First-principles data

Formula	Symmetry	System	Functional	Remark	Result	expt.
VPt$_{3}$S$_{3}$Se$_{5}$	Cm, No. 8	nanosheet, 2 layers	GAM	doubtful	ionization potential 5.25 eV	-
Ni$_{2}$AuCu(110) surface	P4mm, No. 99	5.7 Å film	HSE06	doubtful: it includes the strain energy of another functional's geometry	specific surface energy 0.91 J/m^2	-
InGaBSb$_{3}$(100) surface	Imm2, No. 44	6.2 Å film	r2SCAN	doubtful	WF 4.73 eV	-
Tl$_{2}$MnBr$_{2}$Cl$_{4}$	I4/mmm, No. 139	-	LDA	-	V/N 23.7 Å^3/atom	-
ScNbP(110) surface	Pnma, No. 62	9.4 Å film	r2SCAN	-	WF 3.59 eV	-
ordered In$_{0.75}$Ga$_{0.25}$Se$_{0.75}$S$_{0.25}$	Pmc2$_{1}$, No. 26	nanosheet, 2 layers	HISS	-	theoretical direct band gap 2.353 eV	-
FrAu$_{3}$Se$_{2}$	P-3m1, No. 164	-	HSE06	doubtful: it relaxed to a cell whose proportions differ from the given one's by over 8%	theoretical largest gap near E$_{F}$ 3.020 eV; theoretical ε(lowest unoccupied) − ε(highest occupied) 3.020 eV	-
Ni$_{2}$Mo$_{3}$O$_{8}$	P6$_{3}$mc, No. 186	zinc on the nickel site (Zn$_{\mathrm{Ni}}$) (6-fold site), 1 in 4	r2SCAN+rVV10	doubtful: the cells may differ in a second way, such as a distortion that only some of them made, so their differences needn't come from the stated change	theoretical largest gap near E$_{F}$ 0.216 eV; theoretical ε(lowest unoccupied) − ε(highest occupied) 0.000 eV	undoped Ni2Mo3O8 (polar hexagonal A2Mo3O8 (kamiokite type), P63mc): band gap = 1.7 eV (single crystal, optical transmittance)
SrLa$_{4}$Ag$_{5}$(110) surface	P4/mmm, No. 123	5.3 Å film	PBEsol	-	mean density of states in a window of roughly ±0.2 eV centred on E$_{F}$ 1.334 states/eV per atom	-
Ba3ScZr2O9	P-3m1	Sr substituting for Ba (site 2 of 2), 1 in 6	r2SCAN	-	cell parameter a 5.921 angstrom; c 7.249 angstrom; average distance from the dopant site to its 12 nearest neighbors 2.946 angstrom; ΔV$_{atom}$/V$_{atom}$ -0.965 %	-
L12 TaRh3	Pm-3m	-	optB88-vdW	-	mean density of states in a window of roughly ±0.4 eV centred on E$_{F}$ 0.621 states/eV per atom	-
TiSn$_{2}$S$_{2}$Se$_{4}$	C2/m, No. 12	nanosheet, 2 layers	r2SCAN+SOC	-	ionization potential 5.93 eV	-